Simulation summary

C11H11N5O7 [Cc, no. 9] by r2SCAN+rVV10 → volume 9.4 A^3/atom
Sr2CaAg3Bi4 [P-4m2] by r2SCAN+rVV10 → volume 29.6 A^3/atom
RbTeS3 [P-1] by r2SCAN+rVV10 → volume 29.2 A^3/atom
C8H24F6N7NiP [P-1, no. 2] by r2SCAN+rVV10 → volume 8.1 A^3/atom; vs expt.: volume 9.01 Å³/atom (293 K, diffraction)
C26H18Cl6N2O2 [P-1, no. 2] by r2SCAN+rVV10 → volume 11.6 A^3/atom
Mg2HfRh3 [P-3m1, no. 164] by r²SCAN → volume 15.5 A^3/atom
PtTeICl [P21/m] by r2SCAN+rVV10 → volume 25.9 A^3/atom
Y6SnTe3Se2 [C2/m, no. 12] by r2SCAN+rVV10 → volume 27.4 A^3/atom
Na8HfP4 [Fd-3m, no. 227] by r²SCAN → volume 24.0 A^3/atom
Ba4SbTe2 [I41/amd] by r2SCAN+rVV10 → volume 45.3 A^3/atom
K2CdP2O7 [C2/c, no. 15] by r²SCAN → volume 13.9 A^3/atom; vs expt.: volume 13.78 Å³/atom (diffraction)
Zr6MnFe [Amm2] by r²SCAN → volume 20.7 A^3/atom
Ti5TaCo6 [Cmmm] by r²SCAN → volume 13.5 A^3/atom
Co2Ni5Pd [Immm] by r²SCAN → volume 11.3 A^3/atom
CaMoF5 [P2_1/c, no. 14] by r2SCAN+U → volume 15.4 A^3/atom
Y3MgAl2 [P4/mmm] by r²SCAN → volume 24.7 A^3/atom
Yb2RhOsO6 [C2/m, no. 12] by r²SCAN → volume 11.7 A^3/atom
SrMgAu2Al2 [P-3m1, no. 164] by r²SCAN → volume 21.7 A^3/atom
Mn9Au31 [P4/m] by r²SCAN → volume 17.0 A^3/atom; vs expt.: volume 15.88 Å³/atom (diffraction)
Cr4OF11 [P2, no. 3] by r2SCAN+U → volume 11.4 A^3/atom
Cr2Rh6Pt [C2/m] by r²SCAN → volume 13.8 A^3/atom
Na3GaAs2 [Ibam, no. 72] by r2SCAN+rVV10 → volume 23.7 A^3/atom
Ti2MoNi9 [P4/mmm, no. 123] by r²SCAN → volume 11.5 A^3/atom
Na2InNpCl8 [P-1, no. 2] by r2SCAN+rVV10 → volume 26.5 A^3/atom
K2SnS3 [P-1, no. 2] by r2SCAN+rVV10 → volume 29.2 A^3/atom
Li2SrBe4O6 [P4/ncc] by r²SCAN → volume 8.7 A^3/atom
Ni3V(PO4)4 [Pm] by r2SCAN+U → volume 11.0 A^3/atom
La8RhPd2 [C2/m] by r²SCAN → volume 32.6 A^3/atom
Rb2Yb2SbP [P4mm, no. 99] by r2SCAN+rVV10 → volume 35.5 A^3/atom
Y3AgN [Imma, no. 74] by r²SCAN → volume 21.7 A^3/atom
Ba2Ga2Ge2As [C2/m, no. 12] by r²SCAN → volume 27.2 A^3/atom
Ba2MgGa2As4 [C2/m] by r2SCAN+rVV10 → volume 25.4 A^3/atom